Calculated properties

1. Ge1 Si13 in #8: WC calculated Eg (direct) 0.830 eV
2. Ge1 O2 in #56: r2SCAN0 calculated Eg (direct) 6.463 eV [observed: Ge1 O2 (rutile, P42/mnm): band gap 4.6 eV]
3. KNO3 phase IV in #62, +2% biaxial strain in the (001) plane: HSE06@PBE calculated Eg (direct) 5.052 eV
4. Sb2 Se3 in #12: PBE+D3(BJ) (remark: doubtful: the gap is so narrow that the bands may be crossed or inverted) calculated Eg (direct) 0.133 eV [observed: Sb2 Se3 (orthorhombic, Pnma): smallest direct gap 1.17 eV (298 K)]
5. ordered In0.5Ga0.5Se0.75Te0.25 in #156, -0.8% biaxial strain in the (0001) plane: PBE0@PBE calculated Eg (direct) 1.723 eV
6. Ge1 O6 Si2 in #5: HSE03 calculated Eg (direct) 6.676 eV
7. GaAlPSb in Pmm2: GW (G₀W₀@PBEsol) (remark: doubtful: the step to a band edge, which was taken from another method's bands, may not hold here) calculated Eg (direct) 0.946 eV
8. Al3GaAs4 in P-43m, -2.25% biaxial strain in the (111) plane: PBEsol calculated Eg (direct) 1.041 eV [observed: unstrained Ga0.25Al0.75As (alloy, F-43m): smallest direct gap 2.42 eV (300 K, Schottky barrier photoresponse)]
9. t-HfO2: GW (G₀W₀@PBE) calculated Eg (direct) 6.254 eV [observed: HfO2 (monoclinic, P21/c): smallest direct gap 5.61 eV (powder, 300 K, diffuse reflectance)]
10. I5 K1 Sn2 in #140: r2SCAN calculated Eg (direct) 1.868 eV
11. InAl3P2As2 in R3m: PBE+D3 calculated Eg (direct) 1.675 eV
12. Ba2 O6 Sn1 Ti1 in #38, +0.5% uniaxial strain along [001]: HSE06+D3(BJ) calculated Eg (direct) 4.309 eV
13. γ-Ge3N4 in #227: LDA calculated Eg (direct) 2.213 eV
14. ordered Sn0.5Si0.5O2 in #65: r2SCAN calculated Eg (direct) 3.022 eV
15. ordered Mo0.25W0.75S2 in #44: GFN1-xTB (tight binding) calculated Eg (direct) 1.602 eV [observed: Mo0.25W0.75S2 (alloy, P63/mmc): optical gap 1.9 eV (1 layer, reflectance contrast at room temperature)]
16. O6 Si2 Ti1 in #21, on the lattice of SnSi2O6: WC calculated Eg (direct) 4.093 eV
17. GeSiO4 in C2: r2SCAN calculated Eg (direct) 5.090 eV
18. Ca2 O6 Sn1 Ti1 in #99: HSE06 calculated Eg (direct) 4.238 eV
19. Ga2InBN4 in Pm: PBEsol calculated Eg (direct) 1.293 eV
20. ordered Ga0.5Al0.5N in #156, +6.75% shear strain between [11-20] and [1-100]: PBE0@PBE calculated Eg (direct) 4.781 eV
21. In1 Li1 Te2 in #156: B3LYP calculated Eg (direct) 1.040 eV [observed: In1 Li1 Te2 (chalcopyrite, I-42d): band gap 1.46 eV]
22. antifluorite Be2C, -0.75% uniaxial strain along [111]: GW (G₀W₀@PBEsol) calculated Eg (direct) 5.239 eV
23. TiO2-II: HSE06 calculated Eg (direct) 4.325 eV [observed: TiO2 (anatase, I41/amd): smallest direct gap 3.5 eV]
24. Pb2ZrTiO6 in P4/mmm: HSEsol (remark: doubtful: the step to a band edge, which was taken from another method's bands, may not hold here) calculated Eg (direct) 3.541 eV